DFT results

Task: estimate the DFT (PBEsol) result for GeSc2Se2Te2 (I-4m2, tetragonal) (under an applied pressure of 3 GPa).
Answer: volume 24 Å³ per atom

Q: What does DFT (r2SCAN) give for Au3PTe4 (I-42m, tetragonal) (same cell size and shape as Cu3PTe4)?
A: The mean nearest-neighbour distance is 2.501 Å and the avg. NN distance at the Au site (4 neighbors) is 2.589 Å.

Q: What does TPSS give for In5NSb4 (R3m, rhombohedral) (remark: doubtful: it includes the strain energy of another functional's geometry)?
A: The formation enthalpy is 0.2 eV per atom.

Q: What does DFT-LDA give for LaScTiBiO6 (Pm, monoclinic) (remark: doubtful)?
A: The density of states within about 0.2 eV of the Fermi energy is 0.043 states/eV per atom.

Task: estimate the CHGNet 0.3.0 (machine-learned potential) result for ordered AgTa0.5Nb0.5O3 (R3, rhombohedral) (+0.8% (11-20) biaxial strain).
Answer: E(ε) − E(0) 0.755 meV atom⁻¹ and average of the two in-plane principal stresses (tension taken as positive) 1.163 GPa

Task: estimate the vdW-DF-C09 result for MnHfO2Br2 (Pmm2) (+3.6% uniaxial strain along [010], other dimensions held).
Answer: calculated band gap 1.5 eV

Task: estimate the DFT (PBE) result for TaMoN2 (Pmm2, orthorhombic).
Answer: volume 11 Å³ per atom

Task: estimate the SevenNet-0 (machine-learned potential) result for Ba2YNbO6 (Fm-3m) (+0.75% biaxial strain in the (110) plane).
Answer: volume 16 Å³ per atom
As measured, unstrained Ba2YNbO6 (Fm-3m) has a volume of 14.99 Å³/atom (diffraction).

Q: What does DFT (PBE) give for o-HfO2 (Pca21, orthorhombic) (-0.5% [100] uniaxial strain)?
A: The volume is 11 Å³ per atom.
When unstrained HfO2 (P21/c) is measured, the volume is 11.53 Å³/atom (diffraction).

Q: What does DFT (PBEsol) give for SnGeTi2O8 (P3) (remark: doubtful)?
A: The electron band mass is 1.95 m_e.

Task: estimate the GLLB-SC result for ordered In0.5Ga1.5O3 (R3, rhombohedral).
Answer: calculated band gap 4.2 eV
As measured, In0.5Ga1.5O3 (alloy) has a band gap of 4.55 eV (PLD film).

Task: estimate the PET-OMAD-S (machine-learned potential) result for ZrAgZnC2 (I-4m2, tetragonal) (-2.4% (001) biaxial strain) (remark: without LO-TO splitting).
Answer: ω_max(Γ) 659 1/cm

Task: estimate the MACE-MPA-0 (machine-learned potential) result for Hf2ZrNiSi4 (Pm, monoclinic).
Answer: bulk modulus 137 GPa

Q: What does DFT (PBEsol) give for ilmenite-type MgSnO3 (R-3)?
A: The calculated band gap is 2.7 eV.
In the lab, MgSnO3 (phase not stated) shows an optical gap of 3.38 eV (film, direct allowed, spray-deposited from 1:1 Mg:Sn solution, annealed at 500 C, Tauc plot).

Task: estimate the GFN1-xTB (tight binding) result for ordered InP0.8Sb0.2 (I-4m2, tetragonal) (+2% [100] uniaxial strain).
Answer: volume 28 Å³ per atom

Task: estimate the PET-OMat-S (machine-learned potential) result for BaNiOSe (Cmcm, orthorhombic).
Answer: volume 21 Å³ per atom

Q: What does DFT (PBEsol) give for tetragonal BaTiO3 (P4mm)?
A: The mean high-frequency relative permittivity is 5.876, the n_avg (long-wavelength limit, mean over directions) is 2.424 and the extraordinary minus ordinary refractive index is -0.216.
When it is measured, the electronic permittivity is 5.76 (approximate, square of visible refractive index 2.4), the refractive index is 2.365 (at 546 nm) and the size of the birefringence is 0.064 (single crystal, at 600 nm).

Q: What does hybrid DFT (HSE06) give for ordered In0.75Al0.25N (P-43m, cubic) (same cell size and shape as Ga3AlN4)?
A: The calculated Eg^dir is 2.641 eV.

Task: estimate the DFT (PBEsol) result for GaB3As2Sb2 (P3m1, trigonal).
Answer: lattice constant a 3.672 Å, c 12.29 Å, density ρ 5.734 g/cm^3, mean nearest-neighbour distance 2.177 Å, shortest bond length from As to its first coordination sphere 2.079 Å and distance from arsenic to the furthest atom in its first coordination sphere 2.348 Å

Task: estimate the DFT (PBEsol) result for rutile TiO2 (P42/mnm, tetragonal).
Answer: formation enthalpy -3.1 eV per atom
In experiments on it, the formation enthalpy is -3.26 eV/atom (rutile, 298.15 K).

Q: What does PET-OMAD-S (machine-learned potential) give for HfVB2 (Pmn21, orthorhombic) ([001]–[010] shear strain: +2.25%)?
A: The E(ε) − E(0) is 2.914 meV atom⁻¹ and the shearing stress (τ) is 3.871 GPa.

Task: estimate the PET-MAD-S 1.6 (machine-learned potential) result for rocksalt SnP (uniaxially strained by +4.5% along [001], zero transverse strain).
Answer: E(ε) − E(0) 17.25 meV atom⁻¹ and longitudinal stress in uniaxial tension (+) or compression (−) 5.511 GPa

Task: estimate the PBE0@PBE result for a free-standing 2D crystal of Bi2Te2S (under an in-plane biaxial strain of +1%).
Answer: calculated Eg^dir 2.290 eV

Q: What does PET-OMat-S (machine-learned potential) give for RuIrCo (P3m1, trigonal) (+1% [11-20] uniaxial strain)?
A: The volume is 13 Å³ per atom.